Simulation summary

* Ba2CoAgC (P4/mmm): DFT (PBEsol) elastic constant C33 226.4 GPa, elastic constant C44 10.41 GPa, Poisson's ratio (Hill average) 0.311, longitudinal speed of sound in a polycrystal 3.741 km/s, transverse speed of sound in a polycrystal 1.957 km/s, elastic Debye temperature 226.3 K
* Ta6CN5 (Amm2): PET-MAD-S 1.6 (machine-learned potential) volume 11.6 Å³ per atom
* Cu7Si (Fm-3m), +0.5% uniaxial strain along [110]: DFT (PBEsol) volume 11.4 Å³ per atom
* NaMgAs (R-3m): r2SCAN meta-GGA volume 23.1 Å³ per atom [measured: NaMgAs (P4/nmm): volume = 23.26 Å³/atom (diffraction)]
* disilicon dinitride oxide (Cmc21), uniaxial strain ε = -1.5% along [001]: HSE06 hybrid DFT calculated band gap 6.67 eV
* CuGaSTe (P-3m1): rVV10 elastic constant C33 51.96 GPa, elastic constant C44 4.04 GPa, Poisson's ratio (Hill average) 0.399
* Sc2Se2Te (Immm), (100) biaxial strain, ε = +0.5%: DFT (PBEsol) energy relative to the unstrained cell 0.307 meV/atom, mean in-plane stress, positive in tension 0.547 GPa
* K2SrSnS4 (I-42m), -1.5% biaxial strain in the (001) plane: DFT (PBEsol) static dielectric constant 9.8